When GaAlAsSb [Pmc2_1, orthorhombic] ((100) in-plane biaxial strain of +1%) is calculated with AM05 (remark: doubtful: the gap is so narrow that the bands may be crossed or inverted), the computed smallest direct gap is 0.108 eV. When BaAgP [P6_3/mmc, hexagonal] is calculated with DFT-PBEsol (remark: doubtful: the gap is so narrow that the bands may be crossed or inverted), the computed smallest direct gap is 0.296 eV. When HSbS2 [C2/m, monoclinic] ((010) in-plane biaxial strain of +2.4%) is calculated with DFT (LDA), the computed smallest direct gap is 1.331 eV. We ran DD-r²SCANH+SOC on Rb2KAu3Bi2 [R-3m, rhombohedral] (external pressure of 2 GPa) and found that its computed smallest direct gap is 1.367 eV. When InS [Pnnm, orthorhombic] (under biaxial strain of -3.6% in the (100) plane, other dimensions fixed) is calculated with r²SCANh (remark: doubtful: the result may owe much to the strain of another method's geometry), the computed smallest direct gap is 2.837 eV. When unstrained InS (orthorhombic, Pnnm) is measured, the smallest direct gap is 2.58 eV (single crystal, 10 K, optical absorption). When Rb2NaLiSe2 [P-4m2] (on the lattice of Rb2NaLiS2) is calculated with DD-r²SCANH, the computed smallest direct gap is 4.773 eV. When ZnS [P3m1, trigonal] (under biaxial strain of -1.5% in the (10-10) plane, other dimensions fixed) is calculated with PBEsol+D3(BJ), the computed smallest direct gap is 2.073 eV. When unstrained ZnS (sphalerite, F-43m) is measured, the band gap is 3.6 eV. We ran rSCAN on Si2S3O [C2, monoclinic] ((010) in-plane biaxial strain of +2%) and found that its computed smallest direct gap is 3.768 eV. When Al2In2PAsSb2 [Fmm2, orthorhombic] is calculated with hybrid DFT (HSE06), the computed smallest direct gap is 0.873 eV. When MgCdZn2S4 [I-42m, tetragonal] (uniaxial [110] strain of +1.5%, laterally clamped) is calculated with DFT-PBEsol, the computed smallest direct gap is 1.912 eV. When Al3PAs2 [P3m1] is calculated with GW (G0W0@r²SCAN), the computed smallest direct gap is 2.762 eV. We ran r²SCAN+rVV10 on HgCd3Se3Te [P3m1, trigonal] (lattice fixed to that of HgZn3Se3Te) and found that its computed smallest direct gap is 0.218 eV. We ran evGW0@PBEsol on ordered Mg0.8Hg0.2S [R3m, rhombohedral] and found that its computed smallest direct gap is 2.340 eV. When GeIBr2 [C2/m, monoclinic] (external pressure of 8 GPa) is calculated with MS1, the computed smallest direct gap is 2.215 eV. When BeSO4 [I-4, tetragonal] is calculated with DFT (r2SCAN), the computed smallest direct gap is 8.091 eV. When RbSe [P-6m2, hexagonal] is calculated with DFT-PBEsol, the computed smallest direct gap is 1.222 eV. We ran evGW0@r²SCAN on Li2InGaSe4 [I-4, tetragonal] and found that its computed smallest direct gap is 3.509 eV. When LaAgOSe [P4/nmm, tetragonal] (uniaxial [001] strain of +2%, laterally clamped) is calculated with hybrid DFT (HSE06), the computed smallest direct gap is 2.116 eV, the energy relative to the unstrained cell is 2.111 meV/atom and the uniaxial stress, positive in tension is 1.671 GPa. When Sc2ZnSnO6 [R3, rhombohedral] (-2% uniaxial strain parallel to [0001]) is calculated with evGW0@r²SCAN, the computed smallest direct gap is 5.405 eV. We ran evGW@r²SCAN on FePS [P2_1/c, monoclinic] and found that its computed smallest direct gap is 1.056 eV. We ran CAM-B3LYP on hexagonal diamond Si [P6_3/mmc, hexagonal] ((11-20) in-plane biaxial strain of +1%) and found that its computed smallest direct gap is 4.463 eV, its energy relative to the unstrained cell is 2.756 meV/atom and its mean in-plane stress, positive in tension is 2.377 GPa. Measurements on unstrained Si (Fd-3m) find a smallest direct gap of 3.5 eV (single crystal, approximate). We ran DFT-PBEsol on NaCaSb [F-43m, cubic] and found that its computed smallest direct gap is 1.864 eV. When BaTe [Pm-3m] (-1% biaxial strain in the (001) plane) is calculated with DFT-PBEsol, the computed smallest direct gap is 0.816 eV. When CsCuI2 [P4/nmm, tetragonal] is calculated with hybrid DFT (HSE06), the computed smallest direct gap is 2.467 eV. When Li6YLuSb4 [C2/m, monoclinic] is calculated with HISS, the computed smallest direct gap is 0.382 eV and the hole mass (harmonic mean over directions) is 0.212 m_e. We ran hybrid DFT (HSE06) on Zn4Sn3GeN8 [P1] (at 5 GPa) and found that its computed smallest direct gap is 1.891 eV. When HgZnSeTe [Cc, monoclinic] is calculated with DFT (r2SCAN), the computed smallest direct gap is 0.408 eV. We ran DFT (r2SCAN) on HgZn2CdSSe3 [Cm] (-1.5% biaxial strain in the (001) plane) and found that its computed smallest direct gap is 0.760 eV. We ran evGW@r²SCAN on In2Al2P3Sb [R3m, rhombohedral] ((11-20) in-plane biaxial strain of +1%) and found that its computed smallest direct gap is 1.303 eV. When AlPO4 [P2/c, monoclinic] is calculated with r²SCAN+D3(BJ)-ATM, the computed smallest direct gap is 6.138 eV. When TaMnCoAl [F-43m] (at 4.5 GPa) is calculated with evGW0@r²SCAN, the computed smallest direct gap is 0.398 eV. When ScHfTaO6 [P4_2nm, tetragonal] (uniaxial [100] strain of +4.5%, laterally clamped) is calculated with GW (G0W0@r²SCAN), the computed smallest direct gap is 5.124 eV.